First-principles data

Ti₂Ta₂NbRu₅ (110) surface (#123), 8.6 Å film
functional: DFT-HSE06
workfunction: 4.69 eV

Ba₄SrAu (010) surface (#11), 12.5 Å film
functional: BLYP+D3(BJ)
workfunction: 0.41 eV

ordered Hf₀.₅Zr₀.₅S₁.₂₅Te₀.₇₅ (#6), sheet, 2 layers
functional: HSE06+D3(BJ)
workfunction: 5.07 eV

alpha-iron disilicide (110) surface, 9.5 Å film
functional: optB86b-vdW
workfunction: 5.03 eV
measured: FeSi2 (Cmce): work function 4.7 eV (film, ultraviolet photoelectron spectroscopy)

BaPdIn (P213), (001) surface, 10.7 Å film
functional: TM
workfunction: 3.19 eV

CaHf₂Ir₂ (100) surface (#139), 4.4 Å film
functional: vdW-DF-cx
workfunction: 2.74 eV

Ti₄RuAg (110) surface (#123), 4.2 Å film
functional: DFT-r2SCAN
workfunction: 4.04 eV

iron platinum (100) surface (#12), 8.6 Å film
functional: vdW-DF2
workfunction: 5.02 eV